DFT results

KCmSiSe4 (P21, No. 4)
functional: r2SCAN+rVV10
conduction-band density-of-states effective mass: 8.9 m0
electron effective density of states (Nc) at room temperature: 6.7e+20 cm^-3
energy of the next same-spin conduction band above the lowest conduction band: 0.00 eV
hole mass: 1.6 m0
m_dh*: 4.4 m0
N_V (300 K): 2.3e+20 cm^-3

Zr3N2 (Immm, No. 71)
functional: r2SCAN
mean Bader charge on zirconium atoms: 1.34 e
mean Bader charge on nitrogen atoms: -2.02 e

C12H28BrN (I-4, No. 82)
functional: r2SCAN+rVV10 shifted to the HSE06 gap
n(0): 1.60
optical permittivity ε_opt: 2.56
refractive index n (λ = 589 nm): 1.62
long-wavelength Δn: 0.005
birefringence at 589 nm: 0.005
Abbe number: 54

YCe2Rb3Se6 (C2/m, No. 12)
functional: r2SCAN+rVV10
magnetic moment per atom: 0.0 μB per atom

C7H9BO3 (P21/c)
functional: r2SCAN+rVV10
number of electrons in occupied 2p states per C atom: 2.8
DOS-weighted average of E − E_VBM over occupied C 2p states: -4.58 eV
number of electrons in occupied 1s states per H atom: 0.6
DOS-weighted average of E − E_VBM over occupied H 1s states: -5.71 eV
number of electrons in occupied 2p states per B atom: 1.3
DOS-weighted average of E − E_VBM over occupied B 2p states: -5.28 eV

Ni3La2 (Immm, No. 71)
functional: r2SCAN
volume: 19 A^3/atom
observed: Ni3La2 (Cmce): volume 19.68 Å³/atom (diffraction)

Bi4Pd2Ir (C2/m, No. 12)
functional: r2SCAN
average Bader volume of Ir: 21.9 Å3
average Bader volume of Pd: 20.4 Å3
average Bader volume of Bi: 26.5 Å3

Rb2Ba2US6 (C2/m)
functional: r2SCAN+rVV10
hole eff. mass (b direction): 1.3 m0
hole effective mass at 5° from the normal to the bc plane: 2.1 m0
hole mass 5° off the c-axis: 5.7 m0